Formula; Symmetry; System; experimental value; Method; Remark; Result
Ba2MgAsP; C2/m; -; -; DFT (r2SCAN); -; net moment 0.00 μB/atom
Li2CuAs(0001) slab; P6_3/mmc; sites: 1; -; RPA, on RPBE's structures; -; adsorption energy of Cl in the RPA -2.24 eV
AlF3; Cmcm; (110) surface; -; DFT (r2SCAN); -; ionization energy 10.54 eV
Cd3(BO3)(PO4); Pna2_1; -; -; DFT (r2SCAN); -; volume 12.5 Å³/atom
RhGa15Bi8P8; C2; -; -; r²SCAN+rVV10; -; volume 24.7 Å³/atom
OsSbSe; P2_1/c; -; -; DFT (r2SCAN); -; "shear modulus 98 GPa; Young's modulus 241 GPa"
RbPt5Ge2; P4/mmm; -; -; DFT-PBEsol; -; energy of formation -0.19 eV/atom
Mn5Fe; C2/m; -; -; DFT (r2SCAN); -; "density 6.82 g/cm³; energy above competing phases 24 meV/atom; cohesive energy 3.44 eV/atom; states at Fermi level 0.65 per eV per atom"
rhombohedral cadmium monouranate; -; -; CdUO4 (Cmmm): volume = 14.09 Å³/atom (diffraction); DFT (r2SCAN); -; volume 12.6 Å³/atom
IrW7Se16(100) slab; Amm2; -; -; r²SCAN+rVV10; -; surface energy 0.20 J/m2
Mn3Al2Ge(100) slab; Cmmm; -; -; DFT (r2SCAN); -; work function 4.45 eV
Nd3FeO6; Cmc21; -; -; DFT (r2SCAN); without LO-TO splitting; top optical phonon 645 cm-1